Computed values

Ru2LaLiO6 (space group P4/mmm) (under 20 GPa) was studied in SCAN, where its average DOS within approximately ±0.2 eV of the Fermi level equals 0.229 states/eV per atom. magnesium silicon phosphide (space group Pna21) (in the unit cell of MgSiAs2) was studied in DFT (PBEsol), where its lowest zone-center optical phonon frequency (negative if imaginary) equals 100.3 cm^-1, its average ε∞ equals 9.039 and its long-wavelength refractive index n∞ averaged over polarisation directions equals 3.006. As measured, unstrained MgSiP2 (I-42d) has an electronic permittivity of 7.622 (single crystal, along c, ellipsometry). Within PET-OMat-S (machine-learned potential), zinc-blende boron phosphide (-1.5% uniaxial strain parallel to [111]) is found to have a volume of 11.6 Å³ per atom. When unstrained BP (F-43m) is measured, the volume is 11.77 Å³/atom (diffraction). Zr2WSiO8 (space group R3m) was studied in r2SCAN meta-GGA, where its volume equals 26.0 Å³ per atom. ordered ZnS0.5Se0.5 (space group P3m1) was studied in SevenNet-0 (machine-learned potential), where its formation energy per atom equals -0.76 eV per atom. Within MACE-MPA-0 (machine-learned potential), Ni3PdGeSi3 (space group Pm) is found to have a bulk modulus K of 149 GPa. Within DFT (PBEsol), HfRuP (space group P-62m) (-2% biaxial strain in the (11-20) plane) is found to have a relative change in the (11-20) interplanar spacing of 1.871 %. Within DFT (PBEsol), MgO (space group R-3m) (+1.5% biaxial strain in the (0001) plane) is found to have a strain energy of 4.811 meV/atom and an average in-plane normal stress (+ tensile, − compressive) of 5.661 GPa. Within PET-OMat-S (machine-learned potential), Cd13Fe (space group C2/m) (-3% uniaxial strain parallel to [010]) is found to have a volume of 21.7 Å³ per atom. cotunnite-type lead(II) fluoride ((001) in-plane biaxial strain of +3.6%, no out-of-plane cell relaxation) was studied in DFT (PBEsol) (remark: doubtful), where its effective mass of electrons equals 0.84 m₀. Mo3WS7Se (space group P3m1) was studied in PBE+D3(BJ), where its effective mass of electrons equals 0.68 m₀. rock-salt titanium mononitride (space group Fm-3m) was studied in AM05, where its average DOS within approximately ±0.2 eV of the Fermi level equals 0.403 states/eV per atom and its Fermi velocity averaged over the Fermi surface equals 7.323 10⁵ m/s. Within DFT (PBEsol), spinel trinickel tetrasulfide (+1.5% uniaxial strain parallel to [111]) is found to have a volume of 14.5 Å³ per atom. As measured, unstrained Ni3S4 (Fd-3m) has a volume of 15.10 Å³/atom (diffraction). SnHfS4 (space group P-3m1) was studied in rev-vdW-DF2, where its formation energy per atom equals -1.10 eV per atom. HgCa2Cd2MgO6 (space group Cm) was studied in SevenNet-l3i5 (machine-learned potential), where its formation energy per atom equals -1.75 eV per atom. Al2PAs (space group R3m) was studied in BLYP, where its hole effective mass mh* harmonically averaged over directions equals 0.270 m₀.